Crystal & Space group & System & measured & Method & Remark & Result \\
\hline
beryllium telluride (BeTe) & No. 216 & - & - & LDA & doubtful: it includes the strain energy of another functional's geometry & energy of formation -0.22 eV per atom \\
boron nitride (BN) & No. 187 & - & BN (hexagonal layered, P63/mmc): smallest direct gap 6.36 eV (film, 300 K, photocurrent excitation spectroscopy) & LDA & - & computed smallest direct gap 4.297 eV \\
LiSrAlIn2P4 & No. 111 & - & - & PET-OMat-S (machine-learned potential) & - & volume 25.4 Å³ per atom \\
Al2CS & No. 156 & (11-20) facet, t_film = 3.5 Å & - & HSE06@PBE & - & electron affinity 3.12 eV \\
Al4SiO8 & No. 12 & (001) facet, t_film = 22.1 Å & - & RPBE & - & electron affinity 3.69 eV \\
ordered W0.75Mo0.25S2 & No. 44 & Sb dopant on a Mo site, site fraction 1/4 & - & HSEsol & doubtful & net spin moment of the cell 0.000 μB; largest spin moment on one atom 0.000 μB \\
Cd5S2Se2Te & Imm2 & (100) surface, 8.6 Å film & - & rev-vdW-DF2 & - & electron affinity 4.32 eV \\
Ge2CrWTe6 & - & sheet & - & PBEsol & doubtful: a missing or small moment may come from starting with too little spin, or none & energy of formation 0.12 eV per atom \\
ordered Sc2Mg0.5Zn0.5O4 & No. 216 & - & - & PBEsol & - & computed band gap 3.54 eV \\
GeBi2Te4 & - & Cd dopant on a Bi site (site 2 of 2) in a sheet, site fraction 1/8 & - & PBE & doubtful: it includes the strain energy of another functional's geometry & substitution energy 0.14 eV \\
PbSiCS & No. 160 & - & - & r2SCAN & doubtful: it includes the strain energy of another functional's geometry & energy of formation 0.36 eV per atom \\
calcite-type aluminum orthoborate & - & - & - & HSE06@PBE & - & computed widest gap near the Fermi level 7.794 eV; computed gap between filled and empty levels 7.794 eV \\
ordered Hg0.6Zn0.4Se0.2Te0.8 & No. 8 & - & - & r2SCAN & - & lattice constant a 23.18 Å; lattice constant b 4.440 Å; lattice constant c 6.317 Å; density 7.016 g/cm³; mean distance to the nearest neighbour 2.655 Å; β of the conventional cell 105.7 ° \\
titanium iridium silicide TiIrSi2 & No. 11 & - & - & PBEsol & - & energy of formation -0.69 eV per atom \\
BNbO4 & No. 141 & (110) facet, t_film = 4.4 Å & - & PBE & - & mean distance to the nearest neighbour 1.587 Å; distance between the film's outermost nuclei 4.013 Å; shortest distance between two atoms 1.480 Å \\
orthorhombic palladium monosilicide & - & (001) facet, t_film = 12.2 Å & - & PBEsol & - & density of states within about 0.2 eV of the Fermi level 0.401 states/eV per atom \\